Calculated properties

| crystal | symmetry | case | theory | remark | theoretical electronic band gap [eV] | measured |
|---|---|---|---|---|---|---|
| InTlP$_{2}$Se$_{6}$ | P$\bar{1}$ | - | r2SCAN0 | - | 3.26 | - |
| hexagonal perovskite Nb$_{4}$Ba$_{5}$O$_{15}$ | - | - | AM05 | - | 2.78 | band gap = 3.85 eV (layered perovskite) |
| cubic CsSnCl3 | Pm-3m | on the r2SCAN+rVV10 structure | mBJ | - | 1.38 | band gap = 2.83 eV (cubic perovskite, powder, 300 K, UV-visible diffuse reflectance) |
| CeTl$_{2}$P$_{2}$S$_{7}$ | P2$_{1}$/c | - | HSE06, corrected for spin-orbit coupling | - | 3.20 | - |
| Tl2SnS3 | C2/m | - | r2SCAN0 | - | 2.53 | band gap = 1.44 eV (indirect) |
| BaHo2CuO5 | Pnma | - | HSE06 hybrid DFT | 4f levels left out | 3.77 | - |
| calcium titanium silicate | C2/c | - | r2SCAN+D4 | - | 3.50 | - |
| sodium manganese trifluoride | Pnma | - | r2SCANh | - | 4.39 | - |
| bütschliite K$_{2}$CaC$_{2}$O$_{6}$ | - | - | r2SCAN+D3 | - | 5.19 | - |
| silver orthoperiodate | R$\bar{3}$c | at the r2SCAN geometry | r2SCANh | - | 0.96 | band gap = 1.4 eV (optical) |
| cesium tin triiodide | Pnma | structure relaxed with r2SCAN+rVV10 | B3LYP | it relaxed far from the starting structure | 1.59 | - |
| K$_{4}$GeP$_{4}$S$_{12}$ | C2/c | structure relaxed with r2SCAN+rVV10 | G₀W₀@r2SCAN | - | 3.95 | K4GeP4S12 (monoclinic): band gap = 3.0 eV (single crystal) |
| NASICON-type RbTi$_{2}$P$_{3}$O$_{12}$ | - | - | AM05 | - | 2.76 | - |
| cubic cobalt diselenide | - | - | revTPSS | - | 0.00 | band gap = 0 eV (pyrite, a metal, no gap) |
| scandium(III) chloride | R$\bar{3}$ | - | AM05 | it relaxed far from the starting structure | 3.96 | - |
| monazite cerium orthophosphate | - | - | LAK | - | 1.27 | - |
| thorium oxysulfide | P4/nmm | - | B3LYP | - | 2.66 | optical gap = 2.22 eV (at an unstated temperature, by optical absorption, on a single crystal) |
| CeNaP$_{2}$Se$_{6}$ | P2$_{1}$/c | - | r2SCANh | - | 2.70 | - |
| BiCsGeS$_{4}$ | P2$_{1}$/c | structure relaxed with r2SCAN+rVV10 | PBE0 | - | 3.25 | BiCsGeS4 (monoclinic): band gap = 2.28 eV |
| ZnLa$_{2}$BaO$_{5}$ | I4/mcm | - | B3LYP | - | 5.14 | optical gap = 4.7 eV (roughly, from a Tauc plot for an indirect gap, at an unstated temperature, by diffuse reflectance, on a powder) |
| LuCd$_{4}$O$_{10}$B$_{3}$ | Cm | at the r2SCAN geometry | G₀W₀@r2SCAN, plus r2SCAN's shift by spin-orbit coupling | - | 4.27 | - |
| Dy$_{2}$Ba$_{3}$P$_{4}$S$_{16}$ | Pbcn | at the r2SCAN geometry | DD-r2SCANH | 4f levels left out | 4.08 | - |
| In2BP3O12 | P63/m | - | SCAN | - | 4.81 | - |
| diamond-cubic germanium | - | at the r2SCAN geometry | r2SCAN0 | - | 1.47 | - |